compound, space group, case, lab value, method, result
KLa₂AlSe₅, I4/mcm, -, -, r2SCANh, average volume per atom 27.6 Å3/atom
Bi₂₃MoSe₃₀S₆, Cm, -, -, HSE, calculated band gap E_g 0.36 eV
NaCuTa₂S₄, R3m, -, -, HSEsol, net spin moment 0.00 μB per atom
Rb₁₃K₄CuC₁₈O₁₈N₁₈, P1, -, -, r²SCAN, average volume per atom 16.0 Å3/atom
barium hexagallate, P6₃mc, -, -, HSE, average volume per atom 10.5 Å3/atom
SrIrGa4, Pmma, -, -, r²SCAN, average volume per atom 19.5 Å3/atom
SrMgSiO4, Pnma, (110) surface, -, r²SCAN, specific surface energy 1.26 J/m^2
Sc₄ZrN₅, I4/m, (310) surface, -, r²SCAN, WF 2.35 eV
silver ferrite, Pna2₁, -, -, r²SCAN, K_0 100 GPa
EuCo₅, P6/mmm, -, -, r²SCAN, ferromagnetic stabilization energy relative to the lowest competing magnetic order -91 meV per magnetic atom
W₇Te₂S₁₂, Cm, -, -, vdW-DF3-opt2, theoretical density 7.95 g/cm³; E_hull (compound itself excluded from the hull) 23 meV/atom
Li₃Cu₃P₂Se₈, I-43m, -, -, r2SCAN+rVV10, shear modulus 18 GPa; elastic modulus 48 GPa
RbPb₂I₄Br, P2₁/c, -, -, vdW-DF3-opt2, ΔE_f -0.92 eV per atom
thallium(I) trithiocarbonate, C2/c, (11-3) surface, -, r2SCAN+rVV10, specific surface energy 0.34 J/m^2
Ni₁₃Pd₅In₆N₄, P4/mmm, "(100) surface, spin polarization neglected", -, r²SCAN, specific surface energy 1.34 J/m^2
Be₆HgH₁₂, R-3, -, -, r²SCAN, average volume per atom 9.9 Å3/atom
KCa₄Hg₂GaC₁₆, P-3m1, -, -, r2SCAN+rVV10, net spin moment 0.00 μB per atom
NiNbO₃, P-1, -, -, r2SCAN+rVV10, theoretical density 6.18 g/cm³; E_hull (compound itself excluded from the hull) 196 meV/atom; cohesive energy 6.19 eV per atom
Ca₅Te₃, I4/mmm, compare: mixture, -, LDA against the same mixture relaxed again, LDA decomposition energy (compound minus competing-phase mixture) 97 meV/atom
NiGe₂F₆, Pa-3, -, -, r2SCAN+U, K_0 14 GPa
Li₂CdSiSe₄, P-42₁m, -, -, evGW0 from r2SCAN, minimum direct band gap (evGW0) 3.92 eV
GaTaTe, P4/nmm, -, -, r²SCAN, ΔE_f -0.25 eV per atom
silver oxide, Fd-3m, -, Ag2O (Pn-3m): volume = 17.98 Å³/atom (diffraction), r²SCAN, average volume per atom 35.3 Å3/atom
Al₃TeS₂, Cm, -, -, r²SCAN, theoretical density 2.88 g/cm³; E_hull (compound itself excluded from the hull) 46 meV/atom; cohesive energy 3.97 eV per atom